Simulation summary

CsMnAs2Te7 (C2) / DFT-PBE / density: 4.558 g cm⁻³ / average distance from each atom to its closest neighbor: 2.809 angstrom / lattice parameter a: 10.91 angstrom / cell parameter along the b axis: 10.31 angstrom / cell length c: 8.146 angstrom / lattice parameter β (conventional cell): 101.9 degrees
TaRuRhCo (Pmmm, No. 47) / PET-OMat-S (machine-learned potential) / formation energy from the elements: -0.32 eV atom⁻¹
cesium germanium trichloride (R3m, No. 160) / MACE-MPA-0 (machine-learned potential) / B0: 9 GPa
dicalcium ruthenate (Cmce, No. 64), uniaxially strained by +0.75% along [010] / DFT-PBEsol / magnetic moment per atom: 0.17 μB per atom
Au3Bi (Pmmn, No. 59) / DFT-r2SCAN / D(E) averaged from about 0.2 eV below to about 0.2 eV above EF: 0.381 states/eV per atom
ordered Si0.5Ge0.5 (P3m1, No. 156), (0001) plane strained biaxially by +1.5%, remaining dimensions unchanged / GFN1-xTB (tight binding) / calculated electronic band gap: 0.46 eV; vs measured: Si0.5Ge0.5 (alloy, amorphous): optical gap 1.45 eV (film, hydrogenated a-Si,Ge:H, about 50 at.% Ge, glow discharge, Tauc plot)
Mg7SeTe6 (R-3m, No. 166), (0001) in-plane biaxial strain of +1.2% / DFT-PBE / lattice parameter a: 4.229 angstrom / cell length c: 71.08 angstrom / density: 4.591 g cm⁻³ / average distance from each atom to its closest neighbor: 2.963 angstrom / minimum distance from Se to its nearest neighbors: 2.873 angstrom / d_max from Se to its first coordination shell: 2.873 angstrom
Nb2Se5 (I4/mmm, No. 139) / DFT (LDA) / V/N: 38.2 Å^3/atom
BaSrTiZrO6 (F-43m) / DFT-PBEsol / formation energy from the elements: -3.31 eV atom⁻¹
ordered Ga0.2Al0.8As0.8Sb0.2 (R3m, No. 160) / GFN1-xTB (tight binding) / V/N: 23.0 Å^3/atom
NbSTe (P-6m2), on the lattice of ReSTe / DFT-PBEsol / calculated electronic band gap: 0.00 eV
TaCrMoC3 (P3m1), +2% biaxial strain in the (0001) plane / DFT-r2SCAN / magnetic moment per atom: 0.33 μB per atom
B2 MgAg (Pm-3m, No. 221) / TPSS / V/N: 18.2 Å^3/atom; vs measured: volume 17.64 Å³/atom (diffraction)
Li3Ti2Ir3B (R3m, No. 160) / DFT (LDA) (remark: doubtful: it includes the strain energy of another functional's geometry) / formation energy from the elements: -0.36 eV atom⁻¹
IrAgCuIn (Pmmm), -2.25% biaxial strain in the (001) plane / PET-MAD-S 1.6 (machine-learned potential) / ΔE vs. the undeformed cell: 13.17 meV per atom / half-trace of the in-plane stress tensor (compression negative): -6.515 GPa
YSc2Al3N6 (Amm2, No. 38) / DFT-r2SCAN / V/N: 10.7 Å^3/atom